Ga4CuNi5 (P4/mmm, #123) ((001) biaxial strain, ε = -1.6%) was studied in r²SCAN, where its average volume per atom equals 11.7 Å³ per atom. Pt4Zr3P4 (I-42m, #121) was studied in r²SCAN, where its average volume per atom equals 19.4 Å³ per atom. InGa5BSb7 (R3m) was studied in GGA-PBEsol, where its electronic density of states near the Fermi level (within about 0.4 eV) equals 0.078 states/eV per atom. Within r²SCAN, Y2AuMg (Fm-3m) (-1% biaxial strain in the (111) plane) is found to have an average volume per atom of 24.4 Å³ per atom. Within r²SCAN, SnNi5 (C2/m, #12) is found to have a mean distance d_avg of the 12 nearest atoms from the Ni site of 2.560 Å. CoNi5O8 (F-43m) (+2% biaxial strain in the (111) plane, other dimensions held) was studied in HSE (remark: doubtful), where its maximum site-projected spin moment equals 2.936 Bohr magnetons. Within GGA-PBEsol, Cu5Zn2Ga (I4/mmm) is found to have an enthalpy of formation of -0.10 eV/atom. Measurements on GaN (P63mc) find a Poisson's ratio of 0.255 (isotropic average of measured elastic constants), a longitudinal speed of sound of 7.8 km/s (from the single-crystal elastic constants), a transverse speed of sound of 4.44 km/s (from the single-crystal elastic constants) and a Debye temperature of 600 K (298 K). B1 gallium nitride was studied in r²SCAN, where its ν_VRH equals 0.227, its aggregate compressional wave velocity VP equals 7.883 km/s, its vt (polycrystal) equals 4.684 km/s and its θD^el equals 732.4 K. A sheet of CrS2 was studied in GGA-PBEsol (remark: not the ground state), where its average nearest-neighbor distance ⟨dNN⟩ equals 2.318 Å, its separation of the outermost nuclei along the surface normal equals 2.737 Å, its lattice parameter a equals 3.239 Å and its mean distance d_avg of the 3 nearest atoms from the S site equals 2.318 Å. Within HSE, Zn3HgS4 (P-43m, #215) (ordered, space group P-43m) is found to have a lattice parameter a of 5.548 Å, a density ρ of 5.104 g/cc and an average nearest-neighbor distance ⟨dNN⟩ of 2.384 Å. Within r²SCAN, Ag2Cu3CoSn2 (Pm) is found to have a lattice parameter a of 4.656 Å, a unit-cell parameter b of 4.412 Å, a lattice parameter c of 5.977 Å, a density ρ of 9.504 g/cc, an average nearest-neighbor distance ⟨dNN⟩ of 2.645 Å and a lattice parameter β (conventional cell) of 90.69 degrees. Experimentally, HgGa2S4 (I-4) has a band gap of 2.84 eV (300 K, same data interpreted as direct gap, unpolarized, optical measurements). defect chalcopyrite HgGa2S4 (I-4) was studied in optB88-vdW, where its calculated VBM–CBM gap equals 1.58 eV. Within r²SCAN, SnFeMn (Pnma, #62) (remark: doubtful) is found to have a GH of 53.12 GPa, an aggregate Young's modulus Y (VRH) of 134.8 GPa, a ν_VRH of 0.269, an aggregate compressional wave velocity VP of 4.613 km/s, a vt (polycrystal) of 2.594 km/s and a θD^el of 340.4 K. Within GGA-PBEsol, ZrSnGe2O8 (P-42m, #111) is found to have a calculated VBM–CBM gap of 1.16 eV. Within SCAN, ZnCoMn2C (P4/mmm, #123) is found to have an electronic density of states near the Fermi level (within about 0.2 eV) of 0.455 states/eV per atom, a spin polarisation near the Fermi level of -19.98 % and a maximum site-projected spin moment of 3.326 Bohr magnetons. As measured, unstrained CrSb2 (I4/mcm) has a saturation moment per atom of 0.4 μB (saturation moment). Within LDA, CrSb2 (chromium diantimonide) (Pnn2, #34) (+2% [100] uniaxial strain) is found to have a magnetic moment per atom of 0.00 Bohr magnetons per atom. Within HSE, GaNbF3 (Pm-3m, #221) (remark: doubtful: a missing or small moment may come from starting with too little spin, or none) is found to have a calculated VBM–CBM gap of 0.00 eV. Measurements on ZnS (P63mc) find a band gap of 3.84 eV (6H). 6H-zinc sulfide was studied in MN12-SX, where its calculated minimum direct band gap equals 3.130 eV. cubic perovskite YbKF3 (Pm-3m, #221) was studied in r²SCAN (remark: doubtful: two programs disagree under PBEsol), where its enthalpy of formation equals -3.97 eV/atom. Pb3Sn3S2Te4 (Pm, #6) was studied in GGA-PBEsol, where its average volume per atom equals 29.7 Å³ per atom. GaCoVRu (F-43m, #216) was studied in HSE, where its electronic density of states near the Fermi level (within about 0.2 eV) equals 0.317 states/eV per atom, its spin polarisation near the Fermi level equals 99.91 % and its maximum site-projected spin moment equals 1.604 Bohr magnetons. Mo4ZrHfO16 (C2, #5) ((001) biaxial strain, ε = -1%) was studied in r²SCAN, where its optical absorption threshold at 10 per micron equals 3.703 eV, its reflectance (589 nm) equals 17.33 %, its refractive index at 589 nm equals 2.426, its imaginary part of the refractive index at 589 nm equals 0.000, its refractive index at 193 nm equals 2.064 and its imaginary part of the refractive index at 193 nm equals 1.193. Within HSE, PdIr3Ce2Si4 (P-4m2, #115) (pressurized to 7.5 GPa) is found to have a calculated VBM–CBM gap of 0.00 eV. CdI2-type palladium ditelluride was studied in r2SCAN+SOC, where its electronic density of states near the Fermi level (within about 0.2 eV) equals 0.475 states/eV per atom and its mean Fermi velocity ⟨vF⟩ equals 5.921 10⁵ m/s.